Relaxed structures from a DFT study of Ru on Ba's site in BaTiO3 (R3m)

They can include metastable forms and reference structures, such as a clean host or a free molecule. Learned potentials proposed many of the starting structures, and made any amorphous part.

A periodic cell (Ba11O36RuTi12), relaxed in r2SCAN with forces of up to 0.23 eV/Å left:
60
Lattice="-5.6797 6.5584 -4.6628 2.8399 8.198 4.6628 5.6797 6.5584 -4.6628" pbc="T T T"
Ba 0.021 9.825 -6.965
O -2.83 9.836 -6.866
O 2.872 9.801 -6.887
O -1.433 12.287 -6.91
O 1.392 12.285 -6.879
O -0.022 14.758 -6.871
Ti -0.028 13.108 -5.991
Ti -2.763 8.244 -5.857
Ba 0.025 16.394 -4.67
Ba 0.011 6.544 -4.643
O -1.493 8.97 -4.561
O 1.357 9.002 -4.579
O -0.039 11.413 -4.584
Ba 2.814 11.483 -4.646
O 4.232 13.939 -4.572
O 1.446 13.953 -4.562
O 2.837 16.385 -4.591
O 1.373 18.826 -4.567
O 2.79 6.526 -4.546
O 4.151 9.098 -4.493
Ti 5.582 9.766 -3.589
Ti 0.045 9.882 -3.505
Ti 2.83 14.686 -3.544
O -1.312 15.646 -2.447
Ba -0.005 3.318 -2.347
O -1.423 5.794 -2.269
Ba -2.897 8.184 -2.348
Ba 2.806 8.183 -2.3
O -4.177 10.712 -2.264
O 1.411 10.66 -2.287
Ba 0.02 13.097 -2.332
O 2.853 13.119 -2.258
Ba 5.727 13.116 -2.283
O 1.377 5.767 -2.204
O -0.018 8.178 -2.214
O -1.439 10.69 -2.246
O 4.236 10.675 -2.222
O 1.443 15.593 -2.223
O 4.39 15.582 -2.242
O -2.726 13.279 -2.038
Ti -0.039 6.552 -1.243
Ti 2.902 11.459 -1.157
Ti 5.699 16.39 -1.169
Ti -2.828 11.432 -1.148
Ru -2.295 15.077 -0.839
O 1.209 2.267 -0.021
Ba 2.816 4.911 0.032
Ba 0.01 9.813 0.021
O -0.282 14.684 -0.024
O -0.013 4.842 0.095
O 4.203 7.351 0.07
O 2.794 9.849 0.053
O -1.394 12.171 0.145
O 4.248 12.288 0.073
O 1.352 12.358 0.074
O 1.435 7.389 0.184
Ti 2.869 8.168 1.124
Ti -0.104 13.075 1.082
Ti 5.771 13.159 1.092
O 1.605 9.05 2.656

A periodic cell (Ba11O36RuTi12, atomic moments summing to 1.9 μB), relaxed in r2SCAN with forces of up to 0.20 eV/Å left:
60
Lattice="-5.6797 6.5584 -4.6628 2.8399 8.198 4.6628 5.6797 6.5584 -4.6628" pbc="T T T"
O 1.353 12.286 -6.969
O -2.845 9.793 -6.888
O 2.84 9.855 -6.932
O -1.456 12.277 -6.866
O 1.46 17.228 -6.903
Ti -0.116 13.058 -5.847
Ba 2.82 11.494 -4.668
Ba 0.016 16.398 -4.673
O -2.963 6.548 -4.573
Ba -0.012 6.555 -4.64
O 2.809 6.56 -4.587
O -4.334 8.926 -4.602
O 1.379 9.061 -4.567
O 4.223 9.091 -4.589
Ba -2.867 11.442 -4.63
O -0.006 11.48 -4.604
O -1.434 13.934 -4.613
O 1.444 13.944 -4.589
O 1.392 18.843 -4.585
O -1.398 9.035 -4.546
O 4.245 13.935 -4.544
O 2.837 16.349 -4.517
Ru -4.8 7.077 -3.797
Ti -0.004 9.821 -3.568
Ti 5.569 9.846 -3.555
Ti 2.832 14.74 -3.555
Ba 2.81 8.191 -2.33
O 5.624 8.169 -2.302
O 4.257 10.661 -2.268
O -2.833 13.098 -2.284
Ba -0.024 13.118 -2.313
Ba 5.698 13.119 -2.324
O -1.377 15.586 -2.341
Ba 2.828 18.003 -2.332
O -1.396 5.779 -2.239
O 1.391 5.756 -2.24
O 0.027 8.189 -2.237
Ba -2.683 8.317 -2.172
O -1.429 10.711 -2.237
O 1.461 10.692 -2.242
O 2.849 13.089 -2.223
O 1.393 15.556 -2.213
O 4.304 15.594 -2.211
Ti -0.043 16.367 -1.29
Ti 0.014 6.53 -1.238
Ti 2.829 11.48 -1.226
Ti -2.848 11.577 -1.234
Ti 5.74 16.315 -1.208
Ba -0.007 9.808 0.004
O 0.016 4.877 0.073
O 1.46 7.385 0.098
O 2.843 9.817 0.072
O -1.383 12.242 0.081
O 1.395 12.327 0.077
O 4.303 12.314 0.089
Ti 5.738 13.145 1.049
Ti 2.836 8.206 1.131
Ti -0.043 12.993 1.125
Ba 2.84 11.458 2.333
O 1.388 9.055 2.372

A periodic cell (Ba11O36RuTi12, charge +2, atomic moments summing to 1.9 μB), relaxed in r2SCAN:
60
Lattice="-5.6797 6.5584 -4.6628 2.8399 8.198 4.6628 5.6797 6.5584 -4.6628" pbc="T T T"
Ba -0.043 9.845 -6.932
O 2.815 9.845 -6.905
O 1.433 12.301 -6.904
O 0.016 14.761 -6.871
O 1.45 17.278 -6.873
O -1.397 12.287 -6.848
Ti 0.033 13.107 -6.006
Ti 2.686 8.313 -5.877
Ti -2.802 8.156 -5.681
O 4.533 8.757 -4.736
Ba -0.021 6.545 -4.65
O -2.802 6.574 -4.558
O 1.535 8.945 -4.579
O -1.401 9.003 -4.606
O 0.039 11.41 -4.566
Ba -2.837 11.5 -4.625
Ba 2.847 11.491 -4.646
O 1.453 13.947 -4.564
O 4.237 13.956 -4.564
O 2.856 16.388 -4.57
O -4.142 9.125 -4.481
O -1.452 13.957 -4.479
O 1.421 18.705 -4.507
Ti 5.796 9.797 -3.567
Ti 2.819 14.709 -3.571
Ti -0.085 9.957 -3.433
Ba 2.912 8.173 -2.387
Ba -0.027 3.339 -2.349
O 2.772 3.302 -2.269
O 1.454 5.798 -2.346
Ba -2.842 8.206 -2.277
O -1.402 10.686 -2.313
O 4.179 10.665 -2.276
Ba 5.62 13.078 -2.339
Ba -0.065 13.152 -2.282
O -1.373 5.774 -2.226
O 0.007 8.178 -2.238
O 1.416 10.659 -2.248
O 2.797 13.117 -2.248
O 1.244 15.614 -2.246
O 4.259 15.583 -2.205
Ti -0.014 6.586 -1.273
Ti 2.811 11.469 -1.262
Ti -2.977 11.519 -1.011
O 6.214 14.658 -0.075
Ba 5.651 9.807 0.018
Ba -0.037 9.859 0
O 0.001 4.831 0.081
O 1.444 7.359 0.054
O 2.852 9.827 0.083
O -1.405 12.292 0.085
O 1.367 12.327 0.09
O 4.334 12.377 0.062
Ti 2.786 8.188 0.998
Ti -0.08 13.127 1.074
Ti 5.667 12.997 1.236
O 1.365 9.056 2.294
O 2.678 6.779 2.688
O 3.939 9.034 2.823
Ru 2.313 8.5 3.851

A periodic cell (Ba11O36RuTi12, charge +4), relaxed in r2SCAN with forces of up to 0.51 eV/Å left:
60
Lattice="-5.6797 6.5584 -4.6628 2.8399 8.198 4.6628 5.6797 6.5584 -4.6628" pbc="T T T"
Ba -0.02 9.88 -7.016
O 1.397 12.286 -6.924
Ti 0.012 13.131 -6.082
Ti -2.721 8.334 -5.876
Ti 2.609 8.258 -5.661
O 2.738 6.585 -4.659
O 1.341 9.017 -4.651
O 4.185 9.069 -4.721
Ba 2.835 11.514 -4.661
O -1.414 13.934 -4.655
O -1.504 8.968 -4.647
O -0.04 11.403 -4.602
O 1.466 13.999 -4.625
O 4.218 13.988 -4.62
O 2.852 16.484 -4.641
O 5.276 6.805 -4.392
Ti 5.649 9.771 -3.688
Ti 2.855 14.687 -3.587
Ti -2.735 4.822 -3.402
Ti -0.03 9.966 -3.438
Ba 0.156 13.072 -2.459
O -1.469 5.753 -2.361
Ba -2.885 8.173 -2.374
Ba 2.84 8.217 -2.376
Ba 0.039 3.317 -2.327
O 2.784 3.267 -2.321
O 4.198 5.723 -2.281
O 1.351 5.784 -2.254
O -0.034 8.166 -2.26
O 5.661 8.224 -2.259
O 1.352 10.624 -2.334
O -1.466 10.712 -2.288
O 7.107 10.717 -2.294
O 2.84 13.14 -2.313
Ba 5.654 13.104 -2.333
O 1.351 15.609 -2.279
O 4.4 15.619 -2.311
O 4.166 10.678 -2.246
Ti 0.023 6.577 -1.246
Ti -2.93 11.331 -1.2
Ti 2.949 11.531 -1.173
Ru -2.104 14.329 -0.648
O -1.55 12.569 -0.069
O -0.312 14.74 -0.088
O 1.367 2.555 0.025
Ba 2.819 4.914 -0.024
Ba -0.023 9.84 -0.031
Ba 5.693 9.852 -0.015
O 1.304 12.346 0.013
O 4.186 12.311 0.012
O 6.998 12.301 0.032
Ba 2.793 14.744 0
O -0.061 4.915 0.053
O 1.417 7.41 0.137
O 2.797 9.822 0.148
Ti 2.949 8.138 0.912
Ti 5.787 13.188 1.066
O -0.008 11.457 2.285
O 2.838 6.763 2.524
O 4.046 8.909 2.517

A periodic cell (Ba11O36RuTi12, charge -2), relaxed in r2SCAN with forces of up to 0.21 eV/Å left:
60
Lattice="-5.6797 6.5584 -4.6628 2.8399 8.198 4.6628 5.6797 6.5584 -4.6628" pbc="T T T"
Ba 0.016 9.828 -6.963
O 2.813 9.838 -6.971
O 1.311 12.205 -7.003
Ti 3.005 8.148 -5.763
Ti -2.804 8.21 -5.808
Ti 0.057 13.129 -5.838
O 4.161 9.054 -4.655
O 1.364 13.91 -4.692
O 2.77 6.545 -4.616
Ba 0 6.564 -4.602
O -1.504 8.977 -4.631
O 1.361 9.037 -4.612
Ba -2.811 11.446 -4.609
O -0.025 11.457 -4.633
Ba 2.863 11.487 -4.629
Ba 0.039 16.396 -4.629
O 4.235 13.929 -4.538
O 2.816 16.372 -4.529
Ru -4.603 7.309 -3.589
Ti -2.795 4.898 -3.455
Ti 2.993 4.968 -3.496
Ti 0.109 9.852 -3.471
Ti 5.754 9.704 -3.445
Ti 2.931 14.795 -3.41
O 1.36 5.731 -2.286
O 4.153 5.677 -2.269
O -1.502 5.756 -2.32
O 0.024 8.23 -2.31
Ba 2.804 8.183 -2.295
O 5.417 8.191 -2.26
O 7.049 10.574 -2.332
O -1.45 10.725 -2.264
O 1.384 10.66 -2.321
O 4.205 10.68 -2.279
Ba 0.009 13.123 -2.3
O 2.798 13.1 -2.267
Ba 5.724 13.104 -2.29
O 1.378 15.546 -2.255
O 4.212 15.543 -2.27
O -0.019 17.991 -2.309
Ba -2.578 8.351 -2.075
Ti 0.109 6.479 -1.085
Ti 2.941 11.486 -1.148
Ti -2.752 11.626 -1.116
O 1.323 2.443 -0.108
O -0.016 4.925 -0.003
O 1.366 7.339 0.012
Ba 0.032 9.845 0.038
O 2.795 9.823 0.032
O -1.451 12.236 0.018
O 4.204 12.27 0.009
O 7.044 12.264 0.038
O -0.142 14.714 -0.015
O 4.187 7.362 0.069
O 1.356 12.325 0.056
Ti 2.946 8.216 1.232
O 2.795 6.529 2.349
O 1.354 9.033 2.347
O 4.239 9.004 2.263
Ba 2.851 11.46 2.342

A periodic cell (Ba11O36RuTi12, charge -1, atomic moments summing to 1 μB), relaxed in r2SCAN with forces of up to 0.37 eV/Å left:
60
Lattice="-5.6797 6.5584 -4.6628 2.8399 8.198 4.6628 5.6797 6.5584 -4.6628" pbc="T T T"
Ba 0.029 9.844 -6.965
O 2.8 9.872 -6.976
O 1.265 12.288 -7.012
Ti -2.769 8.249 -5.835
Ti 3.006 8.114 -5.741
Ti 0.039 13.075 -5.722
O 4.162 9.048 -4.653
O 1.349 13.894 -4.673
O 2.771 6.548 -4.623
O -3.027 6.593 -4.626
Ba 0.003 6.56 -4.601
O -1.504 8.995 -4.639
O 1.358 9.044 -4.604
Ba -2.824 11.44 -4.598
O -0.039 11.479 -4.637
Ba 2.867 11.482 -4.613
Ba 0.046 16.387 -4.646
O 4.228 13.932 -4.538
O 2.814 16.365 -4.532
Ru -4.696 7.326 -3.699
Ti 3.004 4.955 -3.499
Ti 5.76 9.701 -3.474
Ti -2.77 4.868 -3.422
Ti 0.115 9.818 -3.431
Ti 2.951 14.798 -3.404
O 7.04 10.538 -2.367
O 1.353 5.736 -2.287
O 4.147 5.675 -2.271
O -1.515 5.763 -2.317
O 5.495 8.145 -2.268
O 0.015 8.237 -2.312
Ba 2.83 8.169 -2.279
O -1.451 10.714 -2.256
O 1.377 10.662 -2.317
O 4.203 10.657 -2.282
Ba 0.013 13.136 -2.266
O 2.802 13.095 -2.267
Ba 5.731 13.089 -2.295
O 1.381 15.549 -2.25
O 4.221 15.552 -2.268
O -0.003 17.996 -2.337
Ba -2.58 8.337 -2.059
Ti 2.961 11.476 -1.158
Ti 0.116 6.473 -1.075
Ti -2.734 11.628 -1.11
O 1.322 2.463 -0.174
O -0.032 4.924 -0.009
O 1.365 7.339 0.013
Ba 0.036 9.834 0.041
O 2.791 9.821 0.03
O -1.449 12.248 0.024
O 4.206 12.268 0.003
O 7.043 12.256 0.022
O 4.191 7.35 0.062
O 1.339 12.352 0.062
Ti 2.947 8.223 1.244
O 2.802 6.521 2.345
O 1.354 9.037 2.35
O 4.25 9 2.251
Ba 2.857 11.461 2.326

A periodic cell (Ba11O36RuTi12, charge +1, atomic moments summing to 1 μB), relaxed in r2SCAN with forces of up to 0.14 eV/Å left:
60
Lattice="-5.6797 6.5584 -4.6628 2.8399 8.198 4.6628 5.6797 6.5584 -4.6628" pbc="T T T"
Ba 0.038 9.829 -6.963
O -2.847 9.819 -6.869
O 2.878 9.793 -6.895
O -1.431 12.286 -6.911
O 1.395 12.289 -6.879
O -0.019 14.753 -6.859
Ti 0.001 13.112 -5.988
Ti -2.695 8.272 -5.84
Ba 2.838 11.481 -4.657
Ba 0.023 16.397 -4.658
O 2.794 6.522 -4.55
Ba 0.027 6.558 -4.644
O -1.515 8.959 -4.568
O 1.365 9.004 -4.586
O -0.035 11.413 -4.585
Ba -2.852 11.472 -4.632
O 4.227 13.942 -4.574
O 1.449 13.952 -4.563
O 2.836 16.388 -4.591
O 1.363 18.828 -4.558
O 4.163 9.07 -4.492
Ti 5.587 9.774 -3.589
Ti 2.847 14.696 -3.568
Ti 0.102 9.902 -3.483
Ba -2.889 8.187 -2.351
O -1.378 15.611 -2.353
Ba -0.008 3.33 -2.344
O -1.427 5.795 -2.287
Ba 2.825 8.19 -2.311
O 1.39 10.645 -2.302
O -4.183 10.708 -2.269
Ba 0.022 13.097 -2.341
O 2.851 13.107 -2.257
Ba 5.74 13.114 -2.285
O 1.377 5.768 -2.213
O -0.018 8.181 -2.223
O -1.453 10.709 -2.239
O 4.229 10.668 -2.223
O 1.426 15.589 -2.223
O 4.391 15.576 -2.244
O -2.736 13.316 -1.993
Ti -0.03 6.557 -1.269
Ti -2.82 11.418 -1.153
Ti 2.947 11.517 -1.16
Ti 5.696 16.398 -1.172
Ru -2.336 15.054 -0.809
O 1.175 2.208 -0.027
Ba 0.002 9.825 0.015
O -0.343 14.685 -0.042
O -0.006 4.825 0.089
O 4.194 7.361 0.088
O 2.789 9.823 0.08
O 4.223 12.28 0.054
O 1.342 12.367 0.062
O 1.416 7.377 0.167
O -1.411 12.192 0.153
Ti 2.836 8.177 1.057
Ti -0.092 13.072 1.073
Ti 5.813 13.183 1.109
O 1.62 9.033 2.68

A periodic cell (Ba11O36RuTi12, charge +3, atomic moments summing to 2.8 μB), relaxed in r2SCAN with forces of up to 0.11 eV/Å left:
60
Lattice="-5.6797 6.5584 -4.6628 2.8399 8.198 4.6628 5.6797 6.5584 -4.6628" pbc="T T T"
O 2.825 9.827 -6.893
Ba -0.052 9.857 -6.923
O -1.398 12.299 -6.873
O 1.438 12.293 -6.907
O 0.024 14.764 -6.87
O 1.445 17.277 -6.886
Ti 0.037 13.107 -6.02
Ti 2.626 8.305 -5.873
Ti -2.774 8.167 -5.669
O 4.598 8.663 -4.757
Ba 2.847 11.487 -4.652
Ba -0.025 6.537 -4.638
O -2.818 6.568 -4.573
O 1.521 8.95 -4.569
O -1.404 8.994 -4.609
O 0.031 11.41 -4.566
Ba -2.823 11.505 -4.631
O 1.452 13.944 -4.565
O 4.232 13.957 -4.554
Ba -0.027 16.364 -4.634
O 2.848 16.404 -4.586
O -4.124 9.12 -4.483
O -1.442 13.954 -4.491
O 1.416 18.71 -4.509
Ti 5.859 9.818 -3.534
Ti 2.807 14.666 -3.549
Ti -0.08 9.973 -3.419
Ba -0.019 3.361 -2.351
Ba 2.913 8.173 -2.397
O 2.776 3.308 -2.269
O 1.456 5.8 -2.337
Ba -2.83 8.19 -2.271
O -1.413 10.698 -2.307
O 1.409 10.665 -2.251
O 4.171 10.665 -2.276
O 2.793 13.122 -2.255
Ba 5.616 13.059 -2.34
Ba -0.063 13.154 -2.276
O 1.249 15.614 -2.25
O -1.37 5.778 -2.225
O 0.01 8.181 -2.226
O 4.238 15.584 -2.212
Ti -0.01 6.591 -1.275
Ti 2.816 11.465 -1.259
Ti -2.961 11.45 -0.957
O 6.192 14.67 -0.122
Ba -0.037 9.854 0
O -0.003 4.811 0.084
O 1.455 7.36 0.085
O 2.852 9.831 0.071
O -1.413 12.28 0.086
O 1.361 12.327 0.09
O 4.328 12.373 0.06
Ti 2.822 8.206 0.966
Ti -0.086 13.128 1.07
Ti 5.667 12.984 1.24
O 1.361 9.07 2.292
O 2.656 6.87 2.769
O 3.91 9.06 2.79
Ru 2.283 8.526 3.794

A periodic cell (Ba11O36RuTi12, charge +6), relaxed in r2SCAN with forces of up to 0.30 eV/Å left:
60
Lattice="-5.6797 6.5584 -4.6628 2.8399 8.198 4.6628 5.6797 6.5584 -4.6628" pbc="T T T"
O -0.008 12.374 -8.781
Ba 0.039 9.85 -6.983
O -2.849 9.748 -6.91
O -1.449 12.24 -6.908
O 1.477 12.258 -6.924
O 0.002 14.721 -6.89
Ti 0.023 13.123 -6.046
Ti 2.703 8.189 -5.683
Ba -2.803 11.404 -4.688
Ba 0.023 16.374 -4.664
O 2.775 6.524 -4.567
Ba 0.041 6.552 -4.623
O -1.565 8.881 -4.594
O 1.395 8.966 -4.644
O 4.13 9.123 -4.568
O -0.003 11.338 -4.596
Ba 2.82 11.522 -4.616
O -1.408 13.845 -4.649
O 4.27 13.928 -4.598
O 1.506 13.982 -4.615
O 2.929 16.49 -4.63
Ti 2.901 14.686 -3.613
Ti 5.469 9.867 -3.493
Ti 0.055 9.935 -3.417
Ti -2.649 4.894 -3.307
O -4.197 10.617 -2.358
Ba 0.117 13.076 -2.419
Ba 0.072 3.302 -2.332
O -1.403 5.729 -2.331
Ba -2.832 8.147 -2.34
Ba 2.844 8.18 -2.32
O 1.405 10.602 -2.316
O 4.263 10.637 -2.274
O 2.895 13.095 -2.271
Ba 5.719 13.129 -2.285
O -1.349 15.483 -2.346
O 1.523 15.571 -2.278
O 4.457 15.586 -2.28
O 1.409 5.728 -2.219
O 0.025 8.118 -2.209
O -1.417 10.721 -2.227
O -2.599 13.283 -1.913
Ti -2.958 11.303 -1.261
Ti 0.249 16.396 -1.303
Ti 0.129 6.581 -1.181
Ti 2.895 11.601 -1.129
Ru -2.328 14.97 -0.724
O 0.939 1.888 -0.057
O -0.443 14.498 -0.146
Ba 0.058 9.795 0.018
O 7.028 12.219 0.027
O 1.343 12.315 0.005
O 4.212 12.255 0.025
O 0.045 4.783 0.081
O 2.841 9.74 0.13
O 1.457 7.318 0.175
Ti 2.992 8.105 0.953
Ti 5.82 13.182 1.102
O 0.005 11.482 2.281
O 1.835 9.005 3.099

A periodic cell (Ba11O36RuTi12, charge +5, atomic moments summing to 0.9 μB), relaxed in r2SCAN with forces of up to 0.15 eV/Å left:
60
Lattice="-5.6797 6.5584 -4.6628 2.8399 8.198 4.6628 5.6797 6.5584 -4.6628" pbc="T T T"
Ba -0.027 9.875 -7.007
O 1.401 12.282 -6.936
Ti 0.013 13.133 -6.086
Ti -2.718 8.384 -5.862
Ti 2.602 8.255 -5.658
O 2.759 6.579 -4.671
O 4.202 9.044 -4.728
O -1.499 8.985 -4.635
O 1.342 9.018 -4.642
O -0.043 11.409 -4.605
Ba 2.832 11.507 -4.631
O 1.468 13.997 -4.627
O 4.215 13.988 -4.614
O 2.844 16.48 -4.633
O 5.304 6.795 -4.397
Ti 5.65 9.767 -3.696
Ti 2.857 14.676 -3.576
Ti -0.025 9.98 -3.431
Ti -2.732 4.821 -3.34
Ba 0.174 13.062 -2.476
Ba -2.888 8.184 -2.359
Ba 2.84 8.225 -2.387
Ba 0.042 3.331 -2.327
O 2.788 3.281 -2.32
O 4.206 5.73 -2.29
O -1.474 5.754 -2.345
O 1.351 5.794 -2.26
O -0.044 8.168 -2.254
O 5.662 8.217 -2.271
O 1.35 10.628 -2.324
O -1.475 10.735 -2.279
O 7.1 10.707 -2.295
O 2.836 13.142 -2.305
Ba 5.636 13.092 -2.34
O 1.308 15.607 -2.264
O 4.384 15.62 -2.306
O 4.162 10.677 -2.244
Ti 0.034 6.592 -1.241
Ti -2.96 11.302 -1.191
Ti 2.948 11.531 -1.176
Ru -2.063 14.306 -0.666
O -1.592 12.598 -0.068
O -0.359 14.756 -0.08
O 1.373 2.541 0.017
Ba 2.809 4.922 -0.025
O 4.255 7.382 0.017
Ba 5.686 9.847 -0.02
Ba -0.025 9.853 -0.034
O 4.182 12.314 0.013
O 7.001 12.303 0.025
O 1.266 12.376 0.022
Ba 2.789 14.752 -0.005
O -0.061 4.902 0.051
O 1.411 7.41 0.139
O 2.793 9.83 0.157
Ti 2.927 8.151 0.896
Ti 5.793 13.198 1.06
O -0.005 11.453 2.304
O 3.999 8.915 2.549
O 2.813 6.796 2.554

A periodic cell (Ba11O36RuTi12, charge -3, atomic moments summing to 0.9 μB), relaxed in r2SCAN with forces of up to 0.21 eV/Å left:
60
Lattice="-5.6797 6.5584 -4.6628 2.8399 8.198 4.6628 5.6797 6.5584 -4.6628" pbc="T T T"
O 2.82 9.863 -6.984
O 1.309 12.243 -7.026
O 1.398 17.135 -6.985
Ba 0.02 9.839 -6.95
Ti -2.83 8.206 -5.798
Ti 0.013 13.137 -5.775
Ti 2.973 8.144 -5.718
O 4.174 9.061 -4.653
O 1.379 13.913 -4.688
Ba 0 6.568 -4.592
O 2.78 6.558 -4.628
O -1.498 8.971 -4.648
O 1.38 9.025 -4.626
Ba -2.812 11.45 -4.6
O 0.003 11.456 -4.648
Ba 2.866 11.489 -4.621
O -1.44 13.894 -4.621
O 4.275 13.92 -4.563
Ba 0.022 16.387 -4.62
O 2.828 16.389 -4.552
Ru -4.572 7.344 -3.631
Ti -2.819 4.901 -3.451
Ti 2.97 4.947 -3.461
Ti 5.755 9.701 -3.447
Ti 0.084 9.87 -3.435
Ti 2.899 14.787 -3.375
Ba -0.007 3.268 -2.322
O 1.364 5.733 -2.283
O 4.164 5.677 -2.261
O -1.488 5.761 -2.319
O 0.044 8.222 -2.306
Ba 2.819 8.18 -2.281
O 5.457 8.18 -2.264
O -1.374 10.684 -2.325
O 1.408 10.663 -2.332
O 4.231 10.679 -2.287
Ba -0.009 13.118 -2.282
O 2.814 13.119 -2.294
Ba 5.716 13.104 -2.274
O 1.402 15.542 -2.28
O 4.222 15.553 -2.284
O -0.011 18 -2.328
Ba -2.572 8.349 -2.067
Ti 0.089 6.495 -1.068
Ti 2.929 11.462 -1.116
Ti -2.809 11.597 -1.063
O 1.328 2.488 -0.137
O -0.003 4.933 0.006
O 1.397 7.348 0.016
O 2.81 9.857 0.001
O -1.434 12.228 0.011
O 1.375 12.326 0.038
O 4.215 12.284 0.008
O 7.058 12.27 0.024
O -0.118 14.709 -0.031
Ba 0.028 9.842 0.054
Ti 2.888 8.186 1.307
O 2.811 6.528 2.332
O 1.369 9.025 2.341
O 4.251 9.009 2.264

A periodic cell (Ba11O36RuTi12, charge +6), relaxed in r2SCAN with forces of up to 0.26 eV/Å left:
60
Lattice="-5.6797 6.5584 -4.6628 2.8399 8.198 4.6628 5.6797 6.5584 -4.6628" pbc="T T T"
Ru -0.018 12.304 -8.566
O -1.214 12.401 -7.056
O 1.289 12.501 -7.131
O -2.792 9.946 -6.906
Ba 0.059 9.72 -6.758
O 2.808 9.899 -6.815
Ti -2.734 8.472 -5.73
Ti 2.997 8.132 -5.574
Ti 0.017 13.013 -5.453
O 5.419 7.107 -4.734
O 1.397 13.945 -4.671
O -1.353 13.952 -4.69
Ba -0.011 6.569 -4.567
O 4.28 13.97 -4.574
O 2.744 6.639 -4.537
O -1.471 8.977 -4.5
O 1.376 9.06 -4.465
O 4.214 9.155 -4.492
O -0.003 11.457 -4.534
Ba 2.848 11.538 -4.492
Ba 0.019 16.43 -4.49
O 2.827 16.423 -4.499
O 1.591 19.122 -4.458
Ti 5.712 10.092 -3.597
Ti 2.65 4.978 -3.383
Ti 0.137 9.793 -3.31
Ti 2.866 14.955 -3.347
Ti -2.727 4.77 -3.216
O -2.848 13.111 -2.278
Ba 0.007 3.269 -2.211
O -1.513 5.843 -2.239
O 1.468 5.77 -2.229
O -0.026 8.228 -2.194
Ba 2.847 8.221 -2.19
Ba -2.865 8.305 -2.204
O 1.412 10.629 -2.16
O 4.265 10.626 -2.152
O 2.839 13.032 -2.153
Ba 0.036 13.111 -2.213
Ba 5.659 13.197 -2.188
O 1.437 15.624 -2.204
O 4.218 15.573 -2.229
O -1.458 10.728 -2.149
O 7.029 10.697 -2.149
O -1.376 15.577 -2.106
Ti -2.854 11.533 -1.249
Ti 2.924 11.488 -1.152
Ti -0.103 6.732 -1.026
O -0.846 15.045 -0.828
O -0.024 5.029 0.094
Ba 2.841 5.022 0.102
O 1.404 7.443 0.123
Ba -0.031 9.909 0.137
O 4.295 12.321 0.141
O 1.412 2.684 0.181
O 1.29 12.403 0.172
O -1.567 12.564 0.238
O 2.899 9.81 0.262
Ti 2.662 8.246 1.285
O 1.342 9.07 2.423

A periodic cell (Ba11O36RuTi12, charge +6), relaxed in r2SCAN with forces of up to 0.16 eV/Å left:
60
Lattice="-5.6797 6.5584 -4.6628 2.8399 8.198 4.6628 5.6797 6.5584 -4.6628" pbc="T T T"
Ba 0.003 9.778 -6.924
O 2.869 9.789 -6.934
O 1.388 12.164 -6.898
O -0.019 14.63 -6.872
O 1.386 17.153 -6.88
O -1.477 12.141 -6.775
Ti -0.086 13.083 -5.952
Ti 2.801 8.271 -5.867
Ti -2.674 8.171 -5.795
O -3.499 6.595 -4.688
O 4.545 8.711 -4.654
O -1.48 8.856 -4.6
O 1.557 8.896 -4.575
Ba -2.872 11.449 -4.576
Ba 2.817 11.486 -4.63
O -1.445 13.899 -4.57
O 1.44 13.886 -4.564
O 4.224 13.932 -4.619
O 0.006 11.283 -4.54
O 2.743 16.369 -4.513
Ti 2.749 14.706 -3.607
Ti 0.101 9.845 -3.456
Ti 5.63 9.998 -3.37
Ti 2.673 4.854 -3.194
Ba -0.104 3.408 -2.415
O 1.413 5.729 -2.284
O -1.467 5.792 -2.331
Ba -2.933 8.136 -2.321
O 0.017 8.115 -2.254
Ba 2.865 8.167 -2.29
O -1.402 10.525 -2.277
O 1.415 10.613 -2.279
O 4.232 10.576 -2.329
Ba -0.054 13.101 -2.33
O 2.859 13.052 -2.256
Ba 5.695 13.106 -2.3
O -0.007 17.936 -2.277
O -2.843 12.909 -2.228
O 1.356 15.474 -2.198
O 4.448 15.514 -2.169
Ti -2.67 11.37 -1.297
Ti -0.185 6.622 -1.193
Ti 2.708 11.554 -1.182
Ru 0.238 0.859 -0.6
O 1.269 2.34 0.011
Ba -0.008 9.79 0.033
Ba 5.611 9.772 0.016
O 1.393 12.335 -0.031
Ba 2.848 14.712 0.027
O -0.032 4.838 0.073
O 1.395 7.372 0.11
O 2.817 9.792 0.078
O -1.466 12.152 0.102
O 4.444 12.35 0.079
O 6.29 14.449 0.108
O 7.732 14.313 0.204
Ti 2.8 8.157 0.993
Ti -0.289 13.106 1.161
O 4.092 8.985 2.469
O 1.698 8.976 2.626
